Computed values

Task: estimate the PBEsol result for Si3Ti2Zr3 in No. 193.
Answer: calculated band gap 0.0 eV

Task: estimate the LDA result for a two-dimensional (2D) nanosheet of O2Pt.
Answer: hole mass (harmonic mean over directions) 3.468 m_e and mean in-plane Young's modulus of the sheet 145.6 N/m

Task: estimate the PBEsol result for FeLi2S4V in No. 12.
Answer: energy of formation -1.0 eV per atom

Q: What does PET-OMat-S (machine-learned potential) give for Cr3Nb2WN6 in Cmmm (remark: without LO-TO splitting)?
A: The top optical phonon is 602 cm⁻¹.

Q: What does r2SCAN+rVV10 give for AlAs7B6 in No. 42?
A: The density of states within about 0.4 eV of the Fermi level is 0.072 states/eV per atom.

Task: estimate the PBE result for CdPPt2Y in No. 129.
Answer: volume 20 Å³ per atom

Q: What does PBE give for Cr3FeO6 in No. 146 (-1% (0001) biaxial strain)?
A: The volume is 10 Å³ per atom.

Q: What does PBEsol give for C2SiTaV2 in No. 156?
A: The volume is 11 Å³ per atom.

Q: What does AM05 give for BrFNa2 in No. 166?
A: The calculated band gap is 3.2 eV.

Q: What does PBE give for GePS3 in No. 7?
A: The mean electron mass is 0.67 electron masses.

Q: What does PET-MAD-S 1.6 (machine-learned potential) give for Al6As2InN5 in No. 44?
A: The energy of formation is -0.9 eV per atom.

Q: What does PBEsol give for BaCaTi2O6 in P4/mmm (+1% biaxial strain in the (001) plane) (remark: doubtful)?
A: The hole mass (harmonic mean over directions) is 1.180 m_e.

Q: What does WC give for cubic Laves phase Ru2Th (+2% (001) biaxial strain) (remark: doubtful: the average over energy may be far from the value at the Fermi level itself, and can even change the other way)?
A: The density of states within about 0.2 eV of the Fermi level is 1.213 states/eV per atom.

Task: estimate the PBEsol result for Cs2BaSnI6 in P4/m.
Answer: hole mass (harmonic mean over directions) 0.394 m_e

Task: estimate the SevenNet-0 (machine-learned potential) result for ordered LiCd0.5Zn0.5F3 in No. 146 (uniaxial strain ∥ [11-20]: +1.6%).
Answer: energy relative to the unstrained cell 0.664 meV/atom and uniaxial stress, positive in tension 1.116 GPa

Task: estimate the PBEsol result for Co2Rh in No. 164.
Answer: lowest optical phonon at the zone centre (negative if imaginary) 111.8 cm⁻¹

Task: estimate the PBEsol result for Dy2Hf2O7 in No. 227 (uniaxially strained by +1.5% along [110], zero transverse strain) (remark: doubtful).
Answer: energy relative to the unstrained cell -10.19 meV/atom

Task: estimate the PBEsol result for AuNi2Sn in No. 63 (-2.4% (001) biaxial strain).
Answer: volume 14 Å³ per atom

Task: estimate the PBEsol result for TlI-type SSn (-0.5% (100) biaxial strain).
Answer: longest distance from Sn to its first shell of neighbours 2.863 Å

Task: estimate the LDA (VWN) result for GeSiTaZr in No. 25.
Answer: density of states within about 0.2 eV of the Fermi level 0.444 states/eV per atom

Q: What does PBE give for Al2IrLi in No. 225 (remark: without LO-TO splitting)?
A: The top optical phonon is 437 cm⁻¹.

Q: What does GFN1-xTB (tight binding) give for ordered W0.25Mo0.75S1.75Se0.25 in No. 156 (+2% (0001) biaxial strain) (remark: doubtful: it relaxed to a cell whose proportions differ from the given one's by over 8%)?
A: The energy relative to the unstrained cell is 8.287 meV/atom and the mean in-plane stress, positive in tension is 3.607 GPa.

Task: estimate the r2SCAN result for diamond-cubic Ge in Fd-3m.
Answer: volume 23 Å³ per atom
As measured, it has a volume of 22.63 Å³/atom (298 K, diffraction).

Q: What does MACE-MPA-0 (machine-learned potential) give for filled skutterudite Fe4LaSb12?
A: The energy of formation is -0.2 eV per atom.